Simulation summary

Compound & Space group & System & Method & Calculated band gap [eV] & experiment \\
\hline
In$_2$Ga$_4$PAs$_5$ & Pmm2 & - & GW (G₀W₀@r²SCAN) & 1.08 & - \\
AgCuAsO4 & I-4 & +4.5% shear strain between [100] and [001] & r²SCAN+D3(BJ) & 0.49 & - \\
MgZn$_2$O$_3$ & I4/mmm & - & HSE06 & 3.39 & MgZn2O3 (alloy, P63mc): band gap = 3.99 eV (film, optical transmission) \\
Pb5Se4Te & C2/m & - & HSE06 & 0.88 & - \\